1. InAg2Lu (Fm-3m): RPBE density of states within about 0.2 eV of the Fermi level 0.367 states/eV per atom, mean Fermi velocity 7.697 10⁵ m/s
2. Mo3Nb3Ti2 (Pmm2): PET-MAD-S 1.6 (machine-learned potential) volume 16.8 Å³ per atom
3. PdBi (P63/mmc), +1.6% axial strain in the [1-100] direction: GGA-PBEsol volume 22.2 Å³ per atom [expt.: unstrained PdBi (P63/mmc): volume = 22.04 Å³/atom (diffraction)]
4. GePb3C4 (R3m): SCAN density of states within about 0.2 eV of the Fermi level 0.157 states/eV per atom
5. H2HgSiO4 (Pm): GGA-PBEsol energy of formation -1.44 eV per atom
6. AlGaAsSb (P3m1), under 1 GPa pressure: GGA-PBEsol volume 25.3 Å³ per atom
7. ZnCdS2 (P3m1), biaxial ε_∥ = +3%, (10-10) plane: HSE06@PBE computed band gap 2.03 eV
8. ScPdSn (F-43m): r2SCAN+rVV10 energy of formation -0.89 eV per atom
9. AlIn3Sc2N6 (Amm2), +3% axial strain in the [010] direction: revTPSS mean electron mass 0.17 electron masses
10. InScY6N8 (C2/m): GGA-PBE shortest distance from Y to its first shell of neighbours 2.366 Å, longest distance from Y to its first shell of neighbours 2.454 Å
11. NbS2, freestanding sheet: GGA-PBEsol work function 6.10 eV
12. TaZrN2 (P-6m2), same cell size and shape as ZrMoN2: GGA-PBE density of states within about 0.2 eV of the Fermi level 0.449 states/eV per atom, mean Fermi velocity 6.212 10⁵ m/s
13. Ti2PBr (P-6m2), +2% biaxial strain in (0001), no Poisson relaxation: AM05 density of states within about 0.2 eV of the Fermi level 0.793 states/eV per atom, mean Fermi velocity 1.952 10⁵ m/s
14. InSc3N4 (I4/mmm): GGA-PBE elastic constant C33 323.1 GPa, elastic constant C44 147.0 GPa, Poisson's ratio (Hill average) 0.221, longitudinal speed of sound in a polycrystal 8.207 km/s, transverse speed of sound in a polycrystal 4.914 km/s, elastic Debye temperature 709.3 K
15. CoLiPO4 (Pnma): revPBE (remark: doubtful: it includes the strain energy of another functional's geometry) energy of formation -1.71 eV per atom
16. Ti2LuLaO6 (P4/mmm), same cell size and shape as LaLuAl2O6: GGA-PBE density of states within about 0.2 eV of the Fermi level 0.346 states/eV per atom
17. Sn5Ge3O8 (Imm2), biaxial ε_∥ = +0.75%, (001) plane: r2SCAN+rVV10 lattice constant a 5.261 Å, lattice constant b 5.278 Å, lattice constant c 18.50 Å, density 6.073 g/cm³, mean distance to the nearest neighbour 2.114 Å, shortest distance from Ge to its first shell of neighbours 2.065 Å
18. tetragonal InAgS2, biaxial ε_∥ = -3%, (110) plane: GGA-PBEsol volume 23.2 Å³ per atom [expt.: unstrained InAgS2 (I-42d): volume = 24.16 Å³/atom (diffraction)]
19. In2AlP2As (P3m1): GGA-PBEsol elastic Debye temperature 312.7 K
20. GaIn3TeSe3 (P3m1), shear strain of +1.5% between the [11-20] and [1-100] directions: optB88-vdW energy relative to the unstrained cell 0.443 meV/atom, shear stress 0.306 GPa
21. LuCaBaAsO6 (P42/mmc), biaxial ε_∥ = +2%, (001) plane: GGA-PBE (remark: doubtful) hole mass (harmonic mean over directions) 1.333 m_e, energy relative to the unstrained cell 9.287 meV/atom
22. FeLiH4 (Cmmm): WC energy of formation 0.03 eV per atom
23. AlGa3N4 (P-43m): GGA-PBEsol static permittivity 9.9
24. Hf3V2N5 (Immm): r²SCAN (remark: doubtful) spin polarisation near the Fermi level 23.39 %, largest spin moment on one atom 1.691 μB
25. PtTiSi (Pnma): PET-OMat-S+D3(BJ) (machine-learned potential) volume 14.4 Å³ per atom
26. rock-salt PbSe (Fm-3m), +2% biaxial strain in the (111) plane, other dimensions held: GGA-PBE mean distance to the nearest neighbour 3.151 Å, shortest distance from Se to its first shell of neighbours 3.151 Å, longest distance from Se to its first shell of neighbours 3.151 Å
27. delafossite AgAlO2 (R-3m): PET-OMat-S (machine-learned potential) bulk modulus 151 GPa
28. Al2BiLaO6 (R3): DFT-LDA mean electron mass 0.31 electron masses
29. Si2Bi3PO14 (P1): HSE06+D3(BJ) computed band gap 1.64 eV
30. Fe3Pt2Ni5 (C2/m), +3% biaxial strain in the (001) plane: GGA-PBE volume 12.6 Å³ per atom
31. α-cristobalite SiO2: PBE+D3 volume 12.9 Å³ per atom [expt.: volume = 14.35 Å³/atom (diffraction)]
32. alpha-PbO2-type GeO2: MACE-MPA-0 (machine-learned potential) energy relative to the P3221 structure 40.85 meV/atom